alpha-CsCl (Pm-3m): theory against experiment

Volume
- expt.: 35.04 Å³/atom (diffraction)
- expt.: 34.84 Å³/atom (diffraction)
- calculated, vdW-DF2: 37.42 Å³/atom
- calculated, MACE-MPA-0 (machine-learned potential): 37 Å³/atom
- calculated, PBE0: 36.22 Å³/atom
- calculated, r²SCAN: 35.47 Å³/atom
- calculated, r2SCAN+rVV10, at 300 K with vibrations: 35.32 Å³/atom
- calculated, optB88-vdW: 34.55 Å³/atom
- calculated, PBE: 37.08 Å³/atom
- calculated, PBEsol: 33.67 Å³/atom
- calculated, rev-vdW-DF2: 34.39 Å³/atom
- calculated, HSE06: 36.38 Å³/atom
- calculated, RPBE: 42.15 Å³/atom
- calculated, HSE06+D3: 33.69 Å³/atom
- calculated, PW91: 36.63 Å³/atom
- calculated, LDA: 31.11 Å³/atom

C44
- expt.: 8.17 GPa (CsCl type, single crystal, 286 K, adiabatic)
- expt.: 8.04 GPa (CsCl type, single crystal, 298 K, adiabatic)
- expt.: 8.07 GPa
- expt.: 8 GPa (CsCl structure, single crystal, 298 K, adiabatic, ultrasonic)
- calculated, AM05: 5.3 GPa
- calculated, PBE: 4.92 GPa
- calculated, r2SCAN+rVV10: 12 GPa
- calculated, rev-vdW-DF2: 10.3 GPa
- calculated, r2SCAN0: 9.2 GPa
- calculated, LDA: 13.84 GPa
- calculated, revPBE: 1.7 GPa
- calculated, r2SCAN+D4: 9.8 GPa
- calculated, PBEsol: 9.02 GPa
- calculated, BLYP: 2.7 GPa
- calculated, PBE0: 6.1 GPa
- calculated, HSE06: 5.9 GPa
- calculated, PBE+D3(BJ): 7.48 GPa
- calculated, r²SCAN: 9.2 GPa

Formation energy
- expt.: -443.1 kJ/mol, or -2.296 eV/atom (formation enthalpy, 298.15 K, evaluated thermochemical data)
- expt.: -442.8 kJ/mol, or -2.295 eV/atom (formation enthalpy, 298 K)
- expt.: -433 kJ/mol, or -2.244 eV/atom (formation enthalpy, CsCl type, 298 K)
- calculated, BEEF-vdW: -2.121 eV/atom
- calculated, PBE0: -2.076 eV/atom
- calculated, rev-vdW-DF2: -2.155 eV/atom
- calculated, LAK: -2.339 eV/atom
- calculated, HSEsol: -2.102 eV/atom
- calculated, HSE06: -2.055 eV/atom
- calculated, PBE: -1.963 eV/atom
- calculated, MS2: -2.095 eV/atom
- calculated, PBEsol: -2.007 eV/atom
- calculated, PET-OMAD-S (machine-learned potential): -1.997 eV/atom
- calculated, r²SCAN: -2.242 eV/atom
- calculated, SCAN: -2.267 eV/atom
- calculated, r2SCAN+D4: -2.29 eV/atom
- calculated, LDA: -2.184 eV/atom